DFT results

At the PET-OMat-S (machine-learned potential) level, orthorhombic ordered Sn0.75Ge0.25O2 (Pmmm, No. 47) (+2.25% shear strain between [001] and [010]) shows a strain energy Es of 0.662 meV atom⁻¹ and a tangential stress of 0.891 GPa.

According to DFT (PBEsol), orthorhombic ordered Sn0.5Ge0.25Si0.25O2 (Cmmm, No. 65) (+2.4% uniaxial strain along [001]) has a min. optical phonon freq. at Γ (imag. as negative) of 118.3 cm^-1.

At the DFT (PBEsol) level, YFe5 (P6/mmm) (-3% biaxial strain in the (0001) plane, other dimensions held) shows a magnetic moment per atom of 1.4 μ_B/atom.

At the PET-OMat-S (machine-learned potential) level, tetragonal Ca6N2PAs (P4/mmm, No. 123) shows a formation enthalpy of -1.1 eV/atom.

According to BLYP, cubic Cr4AlS8 (F-43m, No. 216) has a magnetic moment per atom of 0.1 μ_B/atom.

According to PET-OMAD-S+D3(BJ) (machine-learned potential), trigonal InAl5P6 (P3m1, No. 156) has a formation enthalpy of -0.4 eV/atom.

According to PET-OMAD-S (machine-learned potential), rhombohedral PtAgCu2 (R-3m, No. 166) has an atomic volume of 14 Å³ per atom.

At the DFT (PBE) level, tetragonal CaPd2Ge2 (I4/mmm, No. 139) shows a density ρ of 6.852 g/cc, an avg. NN distance rNN of 2.686 Å, an a-axis length of 4.351 Å, a lattice parameter c of 10.19 Å and a ⟨d⟩ from the Ge site to its 5 NNs of 2.527 Å. In experiments on it, a = 4.322, c = 9.967 Å (ThCr2Si2-type tetragonal, 300 K, powder XRD).

According to PET-OMat-S (machine-learned potential), tetragonal ordered Ag2Sb0.5As0.5 (P4mm, No. 99) has an atomic volume of 20 Å³ per atom.

According to PET-OMAD-S (machine-learned potential), tetragonal Li2ClF (P4/mmm, No. 123) (-1.5% uniaxial strain along [100]) has a min. optical phonon freq. at Γ (imag. as negative) of -265.1 cm^-1.

According to PBE+D3(BJ), hexagonal NbWSe4 (P-6m2, No. 187) (+1.2% biaxial strain in the (0001) plane) has a theoretical band gap of 0.0 eV.

According to EAM (force field), monoclinic CoPt2Ni (Cm, No. 8) has a bulk elastic modulus of 222 GPa.

According to DFT (PBE), tetragonal Ca2TiMnO6 (P4/mmm, No. 123) (on the lattice of Sr2TiMnO6) (remark: doubtful) has an electronic DOS in a window of about ±0.2 eV centered on the Fermi energy of 0.057 states/eV per atom and a spin polarization P close to the Fermi level of 37.48 %.

At the DFT (PBE) level, orthorhombic TaNbCN (Pmm2, No. 25) (+2.4% biaxial strain in the (010) plane, other dimensions held) shows an electronic DOS in a window of about ±0.2 eV centered on the Fermi energy of 0.595 states/eV per atom, a mean Fermi velocity ⟨vF⟩ of 3.404 10⁵ m/s, a strain energy Es of 29.16 meV atom⁻¹ and a ⟨σ∥⟩ (tension positive) of 16.32 GPa.

According to DFT-LDA, orthorhombic Fe5Ni3 (Cmmm, No. 65) (-1.2% biaxial strain in the (100) plane) has a magnetic moment per atom of 1.0 μ_B/atom. Experimentally, unstrained Fe0.625Ni0.375 (alloy) has a saturation moment per atom of 1.914 μB (2 K, mean moment, mainly fcc).

At the MACE-MPA-0 (machine-learned potential) level, orthorhombic ordered Ba0.5Ca0.5ZrO3 (Amm2, No. 38) shows a formation enthalpy of -3.3 eV/atom.

At the PET-MAD-S 1.6 (machine-learned potential) level, tetragonal PtHg3Se3Te (P4/mmm, No. 123) shows a Hill-averaged shear modulus GH of 20.53 GPa, a Young's modulus (Voigt–Reuss–Hill average) of 55.77 GPa, an elastic stiffness coefficient c11 of 106.0 GPa, an elastic stiffness coefficient c12 of 39.53 GPa, an elastic stiffness coefficient c13 of 44.84 GPa and an elastic stiffness coefficient c33 of 120.5 GPa.

According to DFT (PBEsol), tetragonal InNi3 (I4/mmm, No. 139) (on the lattice of TaNi3) has a ⟨ρλ⟩ (orientational average) of 7.761 10⁻¹⁶ Ω m², a bulk resistivity × MFP, basal plane of 8.226 10⁻¹⁶ Ω m² and a ρ × λ parallel to the c axis of 6.972 10⁻¹⁶ Ω m².

According to DFT (PBEsol), monoclinic FeCo5 (P2/m, No. 10) has a min. Fe–1NN distance of 2.458 Å and a longest center-to-vertex distance in the Fe coordination polyhedron of 2.480 Å.

At the MACE-MPA-0 (machine-learned potential) level, Na2MgPb (P63/mmc) shows a formation enthalpy of -0.1 eV/atom.

According to DFT (r2SCAN), rhombohedral ordered Na0.5Li0.5NbO3 (R3, No. 146) has a theoretical band gap of 4.4 eV.

According to DFT (PBEsol), SnZr2CGe2 (I-4m2) (-3% biaxial strain in the (001) plane) has an electronic DOS in a window of about ±0.2 eV centered on the Fermi energy of 0.477 states/eV per atom and a ⟨σ∥⟩ (tension positive) of -1.674 GPa.

At the DFT (PBE) level, NiAs-type CrSb (P63/mmc) (no spin) (remark: doubtful) shows a mean Fermi velocity ⟨vF⟩ of 1.903 10⁵ m/s.

At the DFT (r2SCAN) level, rhombohedral trinickel tellurate (Ni3TeO6) (R3, No. 146) shows an atomic volume of 10 Å³ per atom. As measured, Ni3TeO6 (R3) has a volume of 10.34 Å³/atom (diffraction).

At the DFT (PBE) level, orthorhombic Li3PS2Se2 (Fmm2, No. 42) (-1.5% uniaxial strain along [001]) shows an atomic volume of 22 Å³ per atom.

According to PET-OMat-S (machine-learned potential), tetragonal Ag6InSn (P4/mmm, No. 123) (+3% biaxial strain in the (001) plane) has a strain energy Es of 2.511 meV atom⁻¹ and a ⟨σ∥⟩ (tension positive) of 0.748 GPa.

According to PBE+D4, In2PAs (P3m1) has an atomic volume of 27 Å³ per atom.

At the DFT (PBE) level, tetragonal TiHfCN (P4/mmm, No. 123) shows an electronic DOS in a window of about ±0.2 eV centered on the Fermi energy of 0.293 states/eV per atom, a mean Fermi velocity ⟨vF⟩ of 6.691 10⁵ m/s, a Hill-averaged shear modulus GH of 188.9 GPa, a Young's modulus (Voigt–Reuss–Hill average) of 455.6 GPa, an elastic stiffness coefficient c11 of 526.5 GPa and an elastic stiffness coefficient c12 of 166.0 GPa.

At the DFT (PBE) level, orthorhombic ZrTi2N3 (Immm, No. 71) (-3% uniaxial strain along [010]) shows an a-axis length of 3.115 Å, a length of lattice vector b of 4.265 Å, a lattice parameter c of 9.357 Å, a density ρ of 6.117 g/cc, an avg. NN distance rNN of 2.126 Å and a min. Ti–1NN distance of 2.123 Å.

At the MACE-MPA-0 (machine-learned potential) level, SnSi5C6 (R3) (+1.6% biaxial strain in the (0001) plane, other dimensions held) shows a strain energy Es of 8.861 meV atom⁻¹ and a ⟨σ∥⟩ (tension positive) of 7.412 GPa.

At the DFT (PBEsol) level, CrRu4NbN6 (P-3m1) shows a magnetic moment per atom of 0.1 μ_B/atom.

At the DFT-LDA level, diamond cubic Si (Fd-3m) (remark: without LO-TO splitting) shows an ω_max(Γ) of 512 cm^-1. Experimentally, it has a highest zone-centre phonon of 520 cm⁻¹ (Raman scattering).